Compound  Space group  System  Method  Cell volume per atom [Å3/atom]  expt.
O₅TaV  Pmn2₁  +1.5% (100) biaxial strain  PBE  13.6  unstrained O5TaV (Pnma): volume = 16.19 Å³/atom (diffraction)
MgGeN₂ (magnesium germanium nitride)  P6̄m2  -  rev-vdW-DF2  14.9  -